DFT results

HISS run on MgRuGa (space group I4mm) (remark: without LO-TO splitting) finished: top optical phonon = 335 cm⁻¹
PET-OMat-S (machine-learned potential) run on Hf3Ru2Pt (space group P4/mmm, no. 123) (remark: without LO-TO splitting) finished: top optical phonon = 186 cm⁻¹
PBEsol+D3(BJ) run on Li2CaSe2 (space group P-3m1, no. 164) (remark: without LO-TO splitting) finished: top optical phonon = 384 cm⁻¹
DFT (PBEsol) run on VNi2Ag (space group P4/mmm, no. 123) (remark: without LO-TO splitting) finished: top optical phonon = 292 cm⁻¹
r2SCAN meta-GGA run on PtTe (space group P63/mmc, no. 194) (remark: without LO-TO splitting) finished: top optical phonon = 143 cm⁻¹ [measured: PtTe (R-3m): highest zone-centre phonon 185.1 cm⁻¹ (film, Raman)]
PET-MAD-S 1.6+D3(BJ) (machine-learned potential) run on NaPbSb (space group P63mc) (remark: without LO-TO splitting) finished: top optical phonon = 162 cm⁻¹
GFN1-xTB (tight binding) run on Ga4NP2As (space group Cm, no. 8), (001) plane strained biaxially by +2.4%, remaining dimensions unchanged (remark: without LO-TO splitting) finished: top optical phonon = 355 cm⁻¹
MACE-MPA-0 (machine-learned potential) run on Ti6Al3C2N (space group Cm, no. 8) (remark: without LO-TO splitting) finished: top optical phonon = 635 cm⁻¹
HSE06 hybrid DFT run on FePdCu2 (space group P4mm, no. 99) (remark: doubtful: the run may have ended in a false, metastable or unconverged electronic or spin state; without LO-TO splitting) finished: top optical phonon = 236 cm⁻¹
HSE06 hybrid DFT run on LiK2BiCl6 (space group R3, no. 146) (remark: without LO-TO splitting) finished: top optical phonon = 265 cm⁻¹
EAM (force field) run on ZrNiAl (space group P63/mmc, no. 194) (remark: without LO-TO splitting) finished: top optical phonon = 315 cm⁻¹
DFT (PBEsol) run on VRuIrGa (space group F-43m, no. 216), at 3 GPa (remark: without LO-TO splitting) finished: top optical phonon = 229 cm⁻¹